At the DFT-LDA level, Ge1 Pt2 Si1 in Pmn2$_{1}$, orthorhombic ([001], [100] shear strain component = +3.6%) shows a N(E) within ~0.2 eV of E$_{F}$ of 0.244 states/eV per atom.
According to r²SCAN, Ag2H6SeSO10 in P1 has a Debye temperature derived from elastic moduli of 212.0 K.
At the MACE-MPA-0 (machine-learned potential) level, NbNi4 in I4/m (remark: without LO-TO splitting) shows a top zone-centre optical mode of 220 cm⁻¹.
According to HSEsol, BiSbTe3 in R3m (at 1.5 GPa) has a computed minimum direct band gap of 0.221 eV.
At the WC level, CaPbF$_{4}$ (calcium lead fluoride) in R$\bar{3}$m, rhombohedral (biaxial ε$_{∥}$ = -1%, (0001) plane) shows a strain energy per atom of 0.985 meV/atom and an average in-plane stress (tensile positive) of -1.129 GPa.
At the DFT-LDA level, KMgSb (potassium magnesium antimonide) in P4/nmm, tetragonal (biaxial ε$_{∥}$ = -3%, (110) plane) shows a volume per atom of 28.6 Å3/atom. In experiments on unstrained KMgSb (P4/nmm), the volume is 31.65 Å³/atom (diffraction).
At the r²SCAN level, HfZrO4 in Pc (-1.5% biaxial strain in the (001) plane) shows a hole effective mass (harmonic mean over directions) of 2.021 m_e, a strain energy per atom of 8.053 meV/atom and an average in-plane stress (tensile positive) of -7.531 GPa.
At the GGA-PBE level, HfTiC$_{2}$ (hafnium titanium carbide) in Pmmn, orthorhombic (biaxial ε$_{∥}$ = +1.5%, (010) plane) shows an a of 3.235 Å, a lattice constant b of 4.497 Å, a cell parameter along the c axis of 6.457 Å, a density ρ of 8.853 g/cc, an avg. NN distance r$_{NN}$ of 2.235 Å and a minimum distance from C to its nearest neighbors of 2.221 Å.
According to GGA-PBEsol, MnP-type platinum silicide (+1% uniaxial deformation along [001]) has a N(E) within ~0.2 eV of E$_{F}$ of 0.241 states/eV per atom, a strain energy per atom of 0.971 meV/atom and a tension-positive uniaxial stress of 1.951 GPa.
According to GGA-PBEsol, manganese tetraboride (MnB$_{4}$) in Immm, orthorhombic (in the ferromagnetic phase) has a net spin moment of 0.11 μB per atom.
According to PBE+D3(BJ), Al3 As1 Ga1 Sb3 in Cm, monoclinic (biaxial ε$_{∥}$ = -2%, (100) plane) has a hole effective mass (harmonic mean over directions) of 0.160 m_e.
At the PET-OMat-S (machine-learned potential) level, Cd1 S1 Te3 Zn3 in Pm, monoclinic (biaxially strained by +2% in the (001) plane, cell otherwise fixed) shows a strain energy per atom of 6.849 meV/atom and an average in-plane stress (tensile positive) of 1.826 GPa.
According to DFT-LDA, Mg2 S1 Se1 in P3m1, trigonal has an enthalpy of formation of -1.37 eV atom⁻¹.
At the rSCAN level, YScO3 in P2/m (remark: doubtful: it includes the strain energy of another functional's geometry) shows an enthalpy of formation of -3.81 eV atom⁻¹.
At the PET-MAD-S 1.6 (machine-learned potential) level, ZnAuCu intermetallic in Imma, orthorhombic shows a bulk modulus K of 113 GPa.
According to GGA-PBEsol, Ba$_{2}$HfZrO$_{6}$ (barium hafnium zirconium oxide) in P4/mmm, tetragonal has a lowest optical-branch frequency at the BZ center (negative for an imaginary mode) of 84.84 cm⁻¹ and an average high-frequency dielectric constant of 4.837.